Calculated properties

When K2HfTaO6 (P4/mmm) is calculated with MS-PBEl, the volume is 13.7 Å³/atom. When FePtPdCu (F-43m, #216) is calculated with EAM (force field) (remark: without LO-TO splitting), the top optical phonon is 228 cm-1. We ran HSE06 hybrid DFT on InGeBi (Cm) and found that its volume is 26.3 Å³/atom. When thoreaulite (Ta2SnO6) (under 5 GPa pressure) is calculated with HSE06 hybrid DFT, the volume is 12.5 Å³/atom. In experiments on Ta2SnO6 (Cc) at ambient pressure, the volume is 12.85 Å³/atom (diffraction). When LaTiSbO6 (P312, #149) is calculated with vdW-DF-C09 (remark: doubtful: it includes the strain energy of another functional's geometry), the energy of formation is -2.71 eV/atom. We ran r2SCAN+D3(BJ) on CuC2N3 (Cmcm, #63) and found that its mean electron mass is 0.37 m_e. We ran vdW-DF-C09 on KNiO6I (P312) (+2.4% uniaxial strain along [0001]) and found that its energy relative to the unstrained cell is 1.234 meV/atom and its uniaxial stress, positive in tension is 1.126 GPa. When CH3F2NOS (P-1, #2) (under 2 GPa pressure) is calculated with r2SCAN+D4 (remark: doubtful), the hole mass (harmonic mean over directions) is 5.344 m_e. We ran r2SCAN meta-GGA on W2Ru5Ir (Amm2) and found that its density of states within about 0.2 eV of the Fermi level is 0.812 states/eV per atom, its shear modulus (Hill average) is 196.9 GPa, its Young's modulus (Hill average) is 495.8 GPa, its Poisson's ratio (Hill average) is 0.259, its longitudinal speed of sound in a polycrystal is 6.213 km/s and its transverse speed of sound in a polycrystal is 3.543 km/s. We ran DFT (PBEsol) on LiNaBi2Te4 (Imma, #74) (46% unlike-species pairs, Imma ordering) and found that its calculated band gap is 1.21 eV. We ran HSE06 hybrid DFT on Ti2GeAs3 (P-4m2, #115) (lattice fixed to that of Hf2GeAs3) and found that its calculated band gap is 0.00 eV. We ran BEEF-vdW on Zr4NiGaN2 (P-6m2, #187) (lattice fixed to that of Ti4NiGaN2) and found that its density of states within about 0.2 eV of the Fermi level is 0.571 states/eV per atom. We ran PBEsol+DMFT on Ni2AuIn (P4/mmm, #123) and found that its largest lasting moment of a d shell in the paramagnet is 0.090 μB, its largest instantaneous moment of a d shell is 0.977 μB and its mass enhancement of the quasiparticles is 1.482. We ran DFT (PBEsol) on Mn2Mo2Cr3Ru (Pmmm, #47) (under 6 GPa pressure) (remark: doubtful) and found that its volume is 12.4 Å³/atom. When Cr3GaTiSe8 (R3m) (spins 120° order) is calculated with DFT (PBEsol), the largest spin moment on one atom is 2.673 μB and the energy relative to the parallel start is 29.47 meV per Cr atom. We ran PET-OMAD-S (machine-learned potential) on La3GeS2 (C2/m, #12) (C2/m ordering) and found that its energy of formation is -1.68 eV/atom. When Ag2ZnSiSSe3 (Cm) (-2.4% biaxial strain in the (001) plane) is calculated with r2SCAN meta-GGA, the energy relative to the unstrained cell is 2.967 meV/atom and the mean in-plane stress, positive in tension is -0.776 GPa. When Gd2B3C2 (Cmmm) (+1.5% uniaxial strain along [001], other dimensions held) is calculated with PBEsol+U, the net moment is 2.06 μB/atom. When Mg2VO3 (Immm, #71) (uniaxial strain ε = -2% along [010]) is calculated with DFT (PBEsol), the net moment is 0.00 μB/atom. We ran PBEsol+DMFT on TiFeSi2 (Fm-3m, #225) and found that its largest lasting moment of a d shell in the paramagnet is 0.678 μB, its largest instantaneous moment of a d shell is 1.774 μB and its mass enhancement of the quasiparticles is 1.726. When C9H6FNO3Se (P-1, #2) is calculated with HSE12s, the calculated smallest direct gap is 3.889 eV. We ran optB88-vdW on PtCd7 (Fm-3m) and found that its density of states within about 0.2 eV of the Fermi level is 0.313 states/eV per atom. We ran DFT (PBEsol) on CdHgZnS3 (P3m1, #156) and found that its bulk modulus is 65 GPa. When YLu2TaO7 (Cmcm) (+2.25% biaxial strain in the (001) plane) is calculated with TASK, the calculated smallest direct gap is 4.503 eV. We ran optPBE-vdW on Fe4CoNi15 (P4/mmm, #123) (uniaxial strain ε = -3% along [110]) and found that its net moment is 1.10 μB/atom. When SnTeS4 (P-1, #2) (under biaxial strain of -0.5% in the (100) plane) is calculated with revM11, the calculated smallest direct gap is 5.978 eV. We ran optB86b-vdW on Hf2Ti2N (Cmmm, #65) and found that its density of states within about 0.2 eV of the Fermi level is 0.715 states/eV per atom. We ran PET-OMAD-S (machine-learned potential) on La2AsPO8 (I-4, #82) (uniaxial strain ε = +2% along [100]) (remark: doubtful: the cells may differ in a second way, such as a distortion that only some of them made, so their differences needn't come from the stated change) and found that its energy relative to the unstrained cell is -4.201 meV/atom and its uniaxial stress, positive in tension is 0.154 GPa. When Ni5Si (Cmmm) (spins ferromagnetic) is calculated with LAK, the density of states within about 0.4 eV of the Fermi level is 0.700 states/eV per atom, the spin polarisation near the Fermi level is -48.58 % and the largest spin moment on one atom is 0.562 μB. We ran HSE12s on AuIn2SnBi (P3m1) (+3% biaxial strain in the (0001) plane) and found that its calculated band gap is 0.00 eV. We ran DFT (PBEsol) on FeCoPt6Ni6 (Cm, #8) and found that its energy of formation is -0.01 eV/atom. When BeAg2PbSe4 (I-4, #82) is calculated with DFT (PBEsol), the calculated band gap is 0.00 eV.